Q: What does PBE+D3(BJ) give for lithium indium oxide (space group P4/nmm)?
A: The K_0 is 111 GPa.

Task: estimate the SevenNet-0 (machine-learned potential) result for Sc6AlN7 (scandium aluminum nitride) (space group C2/m).
Answer: K_0 196 GPa

Q: What does MACE-MPA-0 (machine-learned potential) give for Li2MnCoP2 (lithium manganese cobalt phosphide) (space group P-4m2)?
A: The K_0 is 71 GPa.

As measured, Hf (hcp, P63/mmc) has a bulk modulus of 109 GPa (polycrystal, 298 K).
Q: What does r²SCAN give for fcc hafnium?
A: The K_0 is 106 GPa.

In experiments on HgTe (zincblende, F-43m), the bulk modulus is 42.3 GPa.
Q: What does PBEsol give for wurtzite HgTe (space group P63mc)?
A: The K_0 is 42 GPa.

Q: What does PBEsol give for the Au-Ag compound AuAg3 (space group Pm-3m) (lattice fixed to that of AuZn3)?
A: The K_0 is 267 GPa.

When Nb (Im-3m) is measured, the bulk modulus is 170.3 GPa (bcc).
Task: estimate the PBEsol result for Nb (space group Im-3m).
Answer: K_0 184 GPa

Q: What does PET-OMat-S (machine-learned potential) give for ReNiP (rhenium nickel phosphide) (space group Pnma)?
A: The K_0 is 253 GPa.

Task: estimate the PET-OMAD-S (machine-learned potential) result for Pt2NI (space group P-4m2) (remark: doubtful: it relaxed to a cell whose proportions differ from the given one's by over 8%).
Answer: K_0 102 GPa

Task: estimate the PBEsol result for Si2CO6 (space group C2).
Answer: K_0 81 GPa

Experimentally, Ru (hcp, P63/mmc) has a bulk modulus of 320.8 GPa.
Task: estimate the r2SCAN+rVV10 result for Ru (space group Fm-3m).
Answer: K_0 341 GPa

Q: What does PBEsol give for YAlN2 (yttrium aluminum nitride) (space group R-3m)?
A: The K_0 is 197 GPa.

Task: estimate the PBE result for the Mo-Pb compound MoPb2 (space group P6222).
Answer: K_0 88 GPa

Task: estimate the PET-OMat-S (machine-learned potential) result for PbGeSeTe (space group P4/mmm).
Answer: K_0 46 GPa

Task: estimate the PET-MAD-S 1.6 (machine-learned potential) result for Al3PAs2 (space group P3m1).
Answer: K_0 71 GPa

Task: estimate the PET-MAD-S 1.6 (machine-learned potential) result for SnSi3Se8 (space group P-4).
Answer: K_0 23 GPa

Q: What does MACE-MPA-0 (machine-learned potential) give for NbVN2 (niobium vanadium nitride) (space group Pmma)?
A: The K_0 is 290 GPa.

Task: estimate the EAM (force field) result for the Fe-Pt-Pd-Ni compound Fe2PtPdNi8 (space group Pm).
Answer: K_0 173 GPa

Q: What does optB88-vdW give for wurtzite SiGe (space group P63mc)?
A: The K_0 is 71 GPa.

Q: What does PET-OMat-S (machine-learned potential) give for FeV4TaO12 (space group Cmmm) (remark: not the ground state)?
A: The K_0 is 217 GPa.

As measured, NbP (I41md) has a bulk modulus of 207 GPa (synchrotron XRD in a diamond anvil cell).
Q: What does r²SCAN give for niobium phosphide (space group I41md)?
A: The K_0 is 195 GPa.

Task: estimate the SevenNet-l3i5 (machine-learned potential) result for Sr2ZrTiO6 (space group P4/mmm).
Answer: K_0 160 GPa

Q: What does PBEsol give for Cs2CdPbI6 (space group Fm-3m)?
A: The K_0 is 20 GPa.

Q: What does PET-OMat-S (machine-learned potential) give for RuNi3Si8 (ruthenium nickel silicide) (space group C2/m)?
A: The K_0 is 158 GPa.